Simulation summary

tetragonal CdHg2SnTe4 (space group I-4), on the lattice of CdHg2ZnTe4 by CAM-B3LYP -> calculated band gap 2.94 eV
2H-WSe2 (space group P63/mmc) by rev-vdW-DF2 -> calculated band gap 0.97 eV; vs experiment: band gap 1.2 eV (2H)
MgHfIrIn (space group F-43m) by B3PW91 -> calculated band gap 1.63 eV
trigonal SnWSSe3 (space group P3m1), on the lattice of TiWSSe3 by rev-vdW-DF2 -> calculated band gap 0.00 eV
Ag2ZnSiS4 (space group I-4) by HSE06 -> calculated band gap 2.78 eV; vs experiment: Ag2ZnSiS4 (monoclinic, Pc): band gap 3.28 eV (direct)
AgGaSTe (space group Cc) by HSE06 -> calculated band gap 1.57 eV
tetragonal Pd5In (space group P4/mmm), on the lattice of Au5In by r2SCAN+SOC -> calculated band gap 0.00 eV
Ga3As2Sb (space group P3m1), on the lattice of Al3As2Sb by HSE06 -> calculated band gap 0.25 eV